As measured, LaCuOTe (P4/nmm) has a band gap of 2.31 eV (298 K, bulk sample). We ran DD-RSH-CAM with spin-orbit coupling on LaCuOTe (P4/nmm) (on the r2SCAN structure) and found that its calculated VBM–CBM gap is 2.4 eV. When CoP3 (cobalt phosphide) (Im-3) is calculated with rev-vdW-DF2, the orientation-averaged shear modulus G is 119 GPa, the polycrystalline elastic modulus E is 283 GPa, the polycrystalline Poisson's ratio ν is 0.189, the elastic stiffness coefficient c11 is 324 GPa, the elastic stiffness coefficient c12 is 66.1 GPa and the elastic stiffness coefficient c13 is 66.1 GPa. When Nd10 O1 Se14 (I41/acd) is measured, a = 15.598, c = 20.629 Å (293 K, diffraction). We ran vdW-DF-cx on Nd10 O1 Se14 (I41/acd) and found that its a is 15.568 Å and its c lattice constant is 20.549 Å. Measurements on Tl (P63/mmc) find a = 3.45, c = 5.514 Å (hcp, form stable below 230 C). We ran rVV10 on hcp Tl and found that its a is 3.587 Å and its c lattice constant is 5.650 Å.